{"formula": "L10 FePt", "sg": "P4/mmm", "xc": "vdW-DF-cx", "formation energy [eV per atom]": -0.22, "experiment": "formation enthalpy = -45.9 kJ/mol (give or take 0.02)"}
{"formula": "Au3Y", "sg": "Pmmn, orthorhombic", "xc": "MS2", "formation energy [eV per atom]": -0.71}
{"formula": "orthorhombic dipotassium sulfate", "xc": "PBEsol", "remark": "the highest polar mode's", "TO phonon at Γ [cm⁻¹]": 1135}
{"formula": "D024 HfPd3", "xc": "r2SCAN", "lattice constant a [Å]": 5.615, "lattice constant c [Å]": 9.220, "experiment": "a = 5.595, c = 9.192 Å (diffraction)"}
{"formula": "Swarts reagent (SbF3)", "sg": "Ama2, orthorhombic", "xc": "PBE", "volume [Å³ per atom]": 18.3, "experiment": "volume = 16.76 Å³/atom (diffraction)"}
{"formula": "CInTi2 MAX phase", "xc": "PBE", "formation energy [eV per atom]": -0.69}
{"formula": "D8₈ Mn5Si3", "xc": "B3LYP", "formation energy [eV per atom]": -0.06, "experiment": "formation enthalpy = -230.1 kJ/mol"}
{"formula": "tantalum nickel sulfide (Ta2NiS5)", "sg": "Cmcm, orthorhombic", "xc": "r2SCAN+D4", "volume [Å³ per atom]": 19.9}
{"formula": "magnesium ferrite (MgFe2O4)", "sg": "Imma, orthorhombic", "xc": "PBE0", "lattice constant a [Å]": 5.913, "lattice constant b [Å]": 5.916, "lattice constant c [Å]": 8.347}
{"formula": "La5Ge3", "sg": "P63/mcm", "xc": "MACE-MPA-0 (a learned potential that was trained on PBE), at its own relaxed structure and not DFT's", "formation energy [eV per atom]": -0.72}
{"formula": "Cu2Rb2S4Ti", "sg": "P42/mcm, tetragonal", "xc": "B3LYP", "formation energy [eV per atom]": -1.27}
{"formula": "tin hexathiohypodiphosphate (Sn2P2S6)", "sg": "Pc, monoclinic", "case": "on the r2SCAN structure", "xc": "mBJ", "calculated least direct gap [eV]": 2.66}
{"formula": "cubic perovskite calcium zirconium trioxide", "xc": "B3LYP", "calculated least direct gap [eV]": 5.64}
{"formula": "osmium(IV) oxide (OsO2)", "sg": "P42/mnm, tetragonal", "xc": "HSE06", "lattice constant a [Å]": 4.502, "experiment": "a = 4.519, c = 3.196 Å (rutile type)"}
{"formula": "rocksalt zirconium(III) nitride", "xc": "r2SCAN+rVV10", "elastic constant C33 [GPa]": 571, "elastic constant C44 [GPa]": 126, "elastic constant C66 [GPa]": 126, "experiment": "C44 = 138 GPa (rock salt)"}
{"formula": "gadolinium dicarbide (GdC2)", "sg": "I4/mmm, tetragonal", "xc": "r2SCAN", "formation energy [eV per atom]": -0.31, "experiment": "formation enthalpy = -25 kcal/mol (298 K)"}
{"formula": "Cs2HgSe2", "sg": "Pbam, orthorhombic", "xc": "r2SCAN", "cohesive energy [eV per atom]": 2.43}
{"formula": "marcasite-type osmium diphosphide", "xc": "PBEsol", "lattice constant b [Å]": 5.889, "experiment": "a = 5.084, b = 5.874, c = 2.904 Å (single crystal, 120 K, single-crystal X-ray diffraction, on the paper's own axes)"}
{"formula": "Li2ZrF6", "sg": "P-31m", "xc": "rVV10", "calculated least direct gap [eV]": 6.71}
{"formula": "cubic perovskite calcium titanium trioxide", "xc": "vdW-DF2", "lattice constant a [Å]": 3.928, "experiment": "a = 3.81 Å (E2_1 (perovskite type), listed as cubic, diffraction)"}
{"formula": "CuAl2O4", "sg": "Fd-3m", "xc": "PBE+D3", "volume [Å³ per atom]": 9.5, "experiment": "volume = 9.40 Å³/atom (diffraction)"}
{"formula": "chalcopyrite copper aluminum selenide", "xc": "r2SCAN0", "volume [Å³ per atom]": 21.6, "experiment": "volume = 21.54 Å³/atom (diffraction)"}
{"formula": "lacunar spinel AlS8V4", "sg": "F-43m, cubic", "xc": "PBE+U", "calculated band gap [eV]": 0.64}
{"formula": "TbMnO3", "sg": "Pnma", "xc": "r2SCAN+U", "remark": "4f moments left out", "spin moment of Mn [μB]": 3.34, "experiment": "ordered moment = 3.9 μB (single crystal, for Mn, 15 K, neutron diffraction)"}
{"formula": "hcp Tb", "sg": "P63/mmc", "xc": "vdW-DF-cx", "isotropic shear modulus [GPa]": 24.7, "isotropic Young's modulus [GPa]": 62.0, "isotropic Poisson's ratio": 0.256, "elastic constant C11 [GPa]": 74.6, "elastic constant C12 [GPa]": 23.1, "elastic constant C13 [GPa]": 24.9, "experiment": "shear modulus = 22.8 GPa (hcp), Young's modulus = 57.5 GPa (hcp), Poisson's ratio = 0.261 (α, 298 K), C11 = 69.2 GPa (single crystal), C12 = 24.32 GPa (single crystal, 295 K, ultrasonic pulse superposition), C13 = 21.8 GPa (hexagonal, single crystal, 298 K)"}
{"formula": "Ba2BiInSe5", "sg": "Cmc21, orthorhombic", "xc": "vdW-DF3-opt2", "calculated band gap [eV]": 0.95, "experiment": "optical gap = 1.4 eV (powder, 298 K, diffuse reflectance)"}
{"formula": "neodymium(III) nitride (NdN)", "sg": "Fm-3m, cubic", "xc": "r2SCAN-L", "formation energy [eV per atom]": -1.52, "experiment": "formation enthalpy = -327 kJ/mol, or -1.69 eV/atom (rock salt)"}
{"formula": "common salt (NaCl)", "xc": "SCAN", "isotropic shear modulus [GPa]": 18.9, "isotropic Young's modulus [GPa]": 47.0, "isotropic Poisson's ratio": 0.245, "elastic constant C11 [GPa]": 67.7, "elastic constant C12 [GPa]": 12.4, "elastic constant C13 [GPa]": 12.4, "experiment": "shear modulus = 15 GPa (halite), Young's modulus = 39.96 GPa, Poisson's ratio = 0.26 (rocksalt), C11 = 49.1 GPa (cubic, single crystal, 298 K, adiabatic), C12 = 12.7 GPa (single crystal, 298 K, adiabatic)"}
{"formula": "nickel tantalate (NiTa2O6)", "sg": "P42/mnm, tetragonal", "xc": "optB88-vdW", "remark": "in its own antiferromagnetic order", "magnetic moment [μB per atom]": 0.00}
{"formula": "7M-calcium pyrotantalate", "xc": "r2SCAN0", "calculated band gap [eV]": 6.08}
{"formula": "BaO5Tm2Zn", "sg": "Pnma, orthorhombic", "xc": "PBE0", "formation energy [eV per atom]": -3.06}
{"formula": "scheelite-type lead molybdenum oxide", "xc": "PBE+U", "highest phonon at Γ with LO-TO splitting [cm⁻¹]": 864}